{"formula": "B4YZr", "sg": "P6/mmm, #191", "case": "superlattice period 2 + 2", "xc": "r2SCAN", "volume [Å³/atom]": 11.1}
{"formula": "Al3AsIn2P4", "sg": "R3m, #160", "xc": "MGGAC", "mh* (harmonic average over directions) [mₑ]": 0.370}
{"formula": "As2Li2MgZn", "sg": "P-4m2, #115", "case": "superlattice period 1 + 1", "xc": "PBEsol", "elastic-constant Debye temperature TD [K]": 401.3}
{"formula": "CuInNi", "sg": "F-43m, #216", "xc": "HSE06", "lowest zone-center optical phonon frequency (negative if imaginary) [cm-1]": 137.6}
{"formula": "Br6Cu2Ti", "sg": "R-3, #148", "xc": "r2SCAN+rVV10", "volume [Å³/atom]": 25.2}
{"formula": "tetragonal O3SrZr", "sg": "I4/mcm, #140", "xc": "HSE06", "calculated E_gap [eV]": 5.24}
{"formula": "ClI5In2KLa", "sg": "P1, #1", "xc": "r2SCAN+SOC", "remark": "doubtful: it includes the strain energy of another functional's geometry", "enthalpy of formation [eV/atom]": -1.46}
{"formula": "chalcopyrite BCuS2", "case": "(110) plane strained biaxially by +2%", "xc": "HSE03", "calculated E_gap [eV]": 2.67, "experiment": "unstrained BCuS2 (I-42d): band gap = 3.61 eV (powder, UV-Vis diffuse reflectance)"}
{"formula": "CoNZn3", "sg": "P4/mmm, #123", "case": "[001] axis strained uniaxially by +2%", "xc": "SevenNet-0 (machine-learned potential)", "remark": "without LO-TO splitting", "highest Γ-point phonon frequency [cm-1]": 587}
{"formula": "FKRb2Te", "sg": "P4/mmm, #123", "xc": "N12-SX", "calculated E_gap [eV]": 3.07}
{"formula": "Cd2K2STe2", "sg": "C2/m, #12", "xc": "r2SCAN+D4", "me* [mₑ]": 0.22}
{"formula": "N4NbTaTi2", "sg": "I4/mmm, #139", "xc": "HISS+SOC", "near-Fermi-level density of states (DOS, window half-width ≈ 0.2 eV) [states/eV per atom]": 0.338}